When ZnRh2O4 (Fd-3m) is measured, the volume is 11.12 Å³/atom (diffraction). Calculations on ZnRh2O4 [Fd-3m] with DFT-r2SCAN yield a cell volume per atom of 11.1 Å3/atom.
Calculations on NpAl₄ [Imma, orthorhombic] with DFT-r2SCAN yield a largest atomic magnetic moment of 3.63 μ_B, a volume magnetization μ0M of 0.00 T and an abs(P(EF)) of 0.0 %.
Calculations on Br|Ge2|F at −1% strain with 5×10¹² electrons per cm² with VASP (PBE, rigid bands) yield a Stark shift of the band gap of -23 meV and a CET of 1.86 nm.
With DFT-r2SCAN, we obtain for La₄NiN(100) surface [C2/m, monoclinic] (no spin) an electron work function of 2.60 eV.
Calculations on CuKrI [P4/nmm, tetragonal] with r2SCAN+D4 yield a net magnetic moment μ of 0.00 μB per atom.
Calculations on BaSi4O9 [P-6c2] with DFT-PBEsol yield a cell volume per atom of 12.3 Å3/atom.
With our DFT code (PBE), we obtain for NbN on nitride planes Al·Al·Al·Al·Ga·Al·Ga·Al·Ga·Al on GaN at −2.4% strain, In in channel plane 2 (remark: planes in order from the GaN) a sheet concentration Ns of 11.9 10¹²/cm², a φb,mean of 1.54 eV, a smallest buckling of any nitride plane of 0.61 Å, a depth of the electron gas of 3.84 Å and an energy difference between subbands of 1.03 eV.
With DFT-r2SCAN, we obtain for Pt₂Tl₂Ga [P-3m1, trigonal] an E_f of -0.23 eV per atom.
Calculations on Ba₂MgSeO₆ [Fm-3m, cubic] with r2SCAN+rVV10 yield a net magnetic moment μ of 0.00 μB per atom.
Calculations on Tl7Sm6GaSe14 [R-3] with DFT-HSE06 (remark: 4f levels left out) yield a computed band-gap energy of 0.81 eV.
With VASP (PBE, half hole), we obtain for NC–Si–O–Si–Br dimers at +1.5% strain a N 1s core-level shift of -1.08 eV and a Si 2p binding energy shift of the right atom of 1.47 eV.
With DFT-r2SCAN, we obtain for CdSb₂O₆ [P-31m, trigonal] a cell volume per atom of 12.8 Å3/atom.
Calculations on LaCu₂P₂ [I4/mmm, tetragonal] with DFT-r2SCAN yield a net magnetic moment μ of 0.00 μB per atom.
With DFT-r2SCAN, we obtain for Mg₂ZnCl₆ [Cm, monoclinic] an E_f of -1.85 eV per atom.
With DFT-PBE, we obtain for D03 LaMg₃(311) surface an electron work function of 3.17 eV.
With r2SCAN+rVV10, we obtain for Ca₃Ir₄Ge₄(110) surface [I-43m, cubic] a specific surface energy of 1.53 J/m².